Calculated properties

1. CuGaSeTe in I212121, +2.4% biaxial strain in the (100) plane, other dimensions held: GGA-PBEsol (remark: without LO-TO splitting) highest Γ-point phonon frequency 206 cm⁻¹
2. RbSrCaO6I in R3, #146: GGA-PBEsol mean electronic dielectric constant ε∞ 3.272, n_avg (long-wavelength limit, mean over directions) 1.809
3. V4C3O in Cmmm, #65: GGA-PBEsol elastic Debye temperature θD 891.6 K
4. α-PbO2-type SnO2: GGA-PBEsol V/N 11.9 Å^3/atom [lab value: SnO2 (P42/mnm): volume 11.92 Å³/atom (diffraction)]
5. HgPbSe2 in P-4m2, #115, +3% (110) biaxial strain: HSE06 hybrid DFT computed E_gap 0.66 eV
6. HgZn3STe3 in R3m, #160: GGA-PBEsol elastic stiffness constant C44 18.56 GPa, Poisson's ratio (Voigt–Reuss–Hill average) 0.325, polycrystalline P-wave velocity 3.532 km s⁻¹, polycrystalline shear wave velocity 1.799 km s⁻¹, elastic Debye temperature θD 199.6 K
7. Mn2CoSn in F-43m, #216, +2% (111) biaxial strain: GGA-PBEsol (remark: doubtful: a reported test of magnetic order or of stability may not show what is said of it) net spin moment 0.75 μB/atom [lab value: unstrained Mn2CoSn (F-43m): saturation moment per atom 0.745 μB (polycrystal, 5 K, SQUID)]
8. alpha-B in R-3m, at 7.5 GPa: PET-OMAD-S (machine-learned potential) Voigt–Reuss–Hill shear modulus 222.0 GPa, Young's modulus E in the Hill approximation 496.2 GPa, elastic stiffness constant C11 491.7 GPa, elastic stiffness constant C12 72.10 GPa, elastic stiffness constant C13 55.60 GPa, elastic stiffness constant C33 602.1 GPa [lab value: B (phase not stated) at ambient pressure: shear modulus 203 GPa, Young's modulus 400 GPa (fiber, tensile)]
9. CoNiB in Fmmm: SevenNet-0 (machine-learned potential) V/N 8.7 Å^3/atom
10. LaIrAl in P-62m, #189: SevenNet-0 (machine-learned potential) Voigt–Reuss–Hill shear modulus 20.90 GPa, Young's modulus E in the Hill approximation 58.88 GPa, elastic stiffness constant C11 124.6 GPa, elastic stiffness constant C12 85.85 GPa, elastic stiffness constant C13 102.1 GPa, elastic stiffness constant C33 159.3 GPa
11. Ga2AlBSb4 in P3m1, #156: MACE-MPA-0 (machine-learned potential) V/N 26.8 Å^3/atom
12. Ni2Te in Cmcm: r²SCAN+rVV10 volumetric mass density 7.855 g/cc, ⟨dNN⟩ 2.459 Å, lattice parameter a 3.600 Å, b-axis length 15.81 Å, lattice parameter c 3.639 Å, mean distance d_avg of the 4 nearest atoms from the Te site 2.469 Å
13. Zr2S3Te in P3m1, #156, +1% (0001) biaxial strain: TM near-Fermi-level density of states (DOS, window half-width ≈ 0.2 eV) 0.242 states/eV per atom
14. TaRuP in F-43m, #216: GGA-PBEsol elastic stiffness constant C44 90.57 GPa, Poisson's ratio (Voigt–Reuss–Hill average) 0.355, polycrystalline P-wave velocity 5.466 km s⁻¹, polycrystalline shear wave velocity 2.588 km s⁻¹, elastic Debye temperature θD 342.6 K
15. V6AlSb in Pm-3, #200: GGA-PBEsol V/N 14.0 Å^3/atom
16. Co2Al3 in P-3m1, #164: MACE-MPA-0 (machine-learned potential) E_form -0.46 eV atom⁻¹
17. TaNb3B3C in Cm, #8: GGA-PBEsol E_form -0.64 eV atom⁻¹
18. MgHg2Be2S5 in Imm2: r2SCAN meta-GGA me* 0.23 m0
19. HgHf2Ti in P4/mmm, #123, in the MgHf2Ti lattice: DFT-LDA mean carrier speed at the Fermi energy 2.682 10⁵ m/s
20. Rb2NaIrCl6 in I4/m: r2SCAN meta-GGA E_form -1.63 eV atom⁻¹
21. MgAg2In in Fm-3m, #225: DFT-LDA V/N 17.6 Å^3/atom
22. Ca2PtAuP2 in P-6m2, #187, +1.5% (001) biaxial strain: LAK computed E_gap 0.00 eV
23. InGaAs2 in Cmmm, #65: B1WC computed E_gap 0.69 eV [lab value: Ga0.5In0.5As (alloy, F-43m): band gap 0.72 eV (polycrystal, 300 K, direct, n = 5e16 to 2.5e18 cm-3, photoconductivity)]
24. Na2YAgI2Br4 in P1, #1: GGA-PBEsol bulk modulus 17 GPa
25. CsCl-type TiAl: HSE06 hybrid DFT computed E_gap 0.00 eV [lab value: TiAl (phase not stated): band gap 0 eV (metallic, no gap)]
26. ScSbSeTe2 in C2/m: optB88-vdW (remark: doubtful: it includes the strain energy of another functional's geometry) E_form -0.83 eV atom⁻¹
27. NbAu3 in P4/nmm, #129: MS0 V/N 17.2 Å^3/atom
28. SnSc2Se4 in R-3m, #166: rVV10 E_form -1.27 eV atom⁻¹
29. BeSe in P42/mnm, #136: HLE16 mean electronic dielectric constant ε∞ 4.830, n_avg (long-wavelength limit, mean over directions) 2.198, refractive index difference ne − no -0.018 [lab value: BeSe (F-43m): electronic permittivity 6.1]
30. Cd2Zn2TeS3 in Cm, #8: r2SCAN meta-GGA computed lowest direct band-gap energy E_dir 0.805 eV
31. Co2PtNiAlSi in I212121, #24, -1.5% biaxial (100) strain at constant perpendicular cell length: LAK computed E_gap 0.00 eV
32. ZnCd5S4Se2 in Cm: PET-OMat-S (machine-learned potential) Voigt–Reuss–Hill shear modulus 18.20 GPa, Young's modulus E in the Hill approximation 48.86 GPa, Poisson's ratio (Voigt–Reuss–Hill average) 0.342, polycrystalline P-wave velocity 3.973 km s⁻¹, polycrystalline shear wave velocity 1.946 km s⁻¹, elastic Debye temperature θD 218.8 K